WMo3S6Se2 (P3m1), +3% biaxial strain in the (0001) plane, other dimensions held by GFN1-xTB (tight binding) (remark: doubtful: it relaxed to a cell whose proportions differ from the given one's by over 8%) -> E_strained − E_unstrained 18.23 meV/atom, direction-averaged in-plane stress σip (positive for tension) 5.143 GPa
Hf2SiGe (Pmmm) by PBE -> E_f -0.5 eV atom⁻¹
diniobium pentoxide (No. 59) by PBEsol -> ΔE relative to I4/mmm -136.2 meV/atom
PbHgZn3S5 (No. 160) by r2SCAN+rVV10 (remark: doubtful: it includes the strain energy of another functional's geometry) -> E_f -0.7 eV atom⁻¹
Sn4SeTe7 (No. 156) by PBEsol -> N(E) within ~0.4 eV of EF 0.548 states/eV per atom
fully lithiated graphite (LiC6), (0001)-plane biaxial strain: -3% by GFN1-xTB (tight binding) -> N(E) within ~0.2 eV of EF 0.175 states/eV per atom, E_strained − E_unstrained 60.26 meV/atom, direction-averaged in-plane stress σip (positive for tension) -40.29 GPa
CdSn3Cu2O6 (No. 99) by PBE+D3(BJ) -> E_f -0.9 eV atom⁻¹
GeBiSbSe4, sheet by PBE -> E_vac − E_VBM 5.6 eV
L10 NiFe (No. 123), (110)-plane biaxial strain: +1% by MEAM (force field) -> E_strained − E_unstrained 1.444 meV/atom, direction-averaged in-plane stress σip (positive for tension) 2.001 GPa
La2NP (No. 166), (0001)-plane biaxial strain: -1% by PBE -> E_strained − E_unstrained 2.362 meV/atom, direction-averaged in-plane stress σip (positive for tension) -1.642 GPa
Ba5V4AgO15 (No. 166) by r2SCAN -> net spin moment 0.0 μB/atom
InBiSb4Se6Te3, free-standing 2D crystal, biaxial strain ε∥ = +2.4% by HSE06@PBE -> theoretical energy band gap 1.0 eV
rhombohedral graphite (carbon), input structure in space group C2/m by LDA -> cell volume per atom 9 Å³/atom; vs measured: volume = 8.74 Å³/atom (diffraction)
CdHgSSe (R3m) by HSE06 -> theoretical energy band gap 0.8 eV
zinc-blende GaSb (F-43m) by PBEsol -> Hill-averaged shear modulus GH 31.33 GPa, VRH-averaged elastic modulus E 78.15 GPa, single-crystal elastic constant C11 80.92 GPa, single-crystal elastic constant C12 36.88 GPa, single-crystal elastic constant C44 39.67 GPa, Voigt-Reuss-Hill Poisson ratio ν_VRH 0.247; vs measured: shear modulus = 34.2 GPa (isotropic average of measured elastic constants), Young's modulus = 76 GPa (cubic, 298 K), C11 = 88.5 GPa (single crystal, 298 K, adiabatic), C12 = 40.33 GPa (cubic, single crystal, 298 K), C44 = 43.3 GPa (zincblende, single crystal), Poisson's ratio = 0.3 (sphalerite)
Ti2VC3 (No. 139) by PBEsol (remark: without LO-TO splitting) -> ω_max(Γ) 700 cm-1
BaCaZr2O6 (No. 38) by PBE -> electron band mass 0.82 m0
Ba2Mn2Sb2O (No. 194), +2% biaxial strain in (0001), no Poisson relaxation by AM05 -> net spin moment 1.4 μB/atom
4H-stannic sulfide, (0001)-plane biaxial strain: -0.8% by HSE06 -> theoretical minimum vertical band gap 2.280 eV; vs measured: unstrained SnS2 (CdI2 type (C6), P-3m1): smallest direct gap = 2.88 eV (direct transition, optical absorption)
CoCuAl2 (No. 123) by PBE (remark: without LO-TO splitting) -> ω_max(Γ) 352 cm-1
cubic barium metatitanate (No. 221) by PBE -> theoretical minimum vertical band gap 1.903 eV; vs measured: band gap = 3.41 eV (thermal gap from high-temperature equilibrium conductivity (above 600 C), conductivity minimum vs PO2)
CoFe (No. 166) by PBEsol (remark: doubtful) -> net spin moment 2.1 μB/atom; vs measured: Fe0.5Co0.5 (Pm-3m): saturation moment per atom = 2.42 μB (magnetization)
Mg3Zn2Cd3Te8 (No. 6) by LDA -> cell volume per atom 31 Å³/atom
hcp titanium, +2.4% biaxial strain in (0001), no Poisson relaxation by GFN1-xTB (tight binding) -> lowest zone-centre optic mode frequency (negative when imaginary) 150.0 cm-1